SOGGA gives hcp cobalt metal a density of electronic states g(E) within roughly 0.4 eV on either side of the Fermi level of 0.985 states/eV per atom, a spin polarization around the Fermi energy of -55.19 % and a largest single-site spin moment (m_max) of 1.627 Bohr magnetons. When Co (P63/mmc) is measured, the ordered moment is 1.71 μB (powder, for Co).